With r2SCAN+rVV10, we obtain for triclinic Y2NbS5 (space group P1) a density ρ of 4.53 g/cm3, an E_hull (compound itself excluded from the hull) of 46 meV per atom, a crystal binding energy relative to isolated atoms of 5.79 eV atom⁻¹ and a N(EF) of 0.05 per eV per atom. Calculations on trigonal BiOI (space group P3m1) with r2SCAN+rVV10 yield a cell volume per atom of 25.0 Å³/atom. In experiments on BiOI (P4/nmm), the volume is 24.34 Å³/atom (295 K, diffraction).